- Bi2S3O10 (C2/c): HSE06 calculated lowest direct bandgap 5.068 eV
- IrSbTe (P213): PBEsol calculated lowest direct bandgap 1.054 eV
- HfZrSn2S8 (P2/m): PBEsol0 calculated lowest direct bandgap 2.237 eV
- grumiplucite (HgBi2S4) (C2/m): HSE06 calculated lowest direct bandgap 2.063 eV [experiment: band gap = 1.41 eV (powder, diffuse reflectance)]
- Sc3GaAl3N7 (R3m), +2% uniaxial deformation along [1-100]: HSE06 calculated lowest direct bandgap 3.106 eV
- AsCl5 (C2/m), under 2 GPa pressure: GW (G0W0 from r²SCAN) calculated lowest direct bandgap 3.065 eV
- C31H27NO (P1), -1.2% (100) biaxial strain: DD-RSH-CAM calculated lowest direct bandgap 4.335 eV
- C4H8N3O4P (P1), at 3 GPa: MN12-SX calculated lowest direct bandgap 4.553 eV
- Te2I (C2/m): LC-ωPBE calculated lowest direct bandgap 5.526 eV
- C4Cl6Ge2O4Ru (P21/c), under 2 GPa pressure: HSE06+D3 calculated lowest direct bandgap 4.421 eV
- HfCl4 (P2/c), -1% (001) biaxial strain: HSE06@PBE calculated lowest direct bandgap 5.409 eV
- stannite-type Cu2ZnGeSe4, +2% (100) biaxial strain: HSE06 calculated lowest direct bandgap 0.781 eV, strain energy E_s 4.200 meV atom⁻¹, avg. in-plane stress (+ = tension) 1.512 GPa [experiment: unstrained Cu2ZnGeSe4 (I-4): band gap = 1.38 eV (powder, diffuse reflectance)]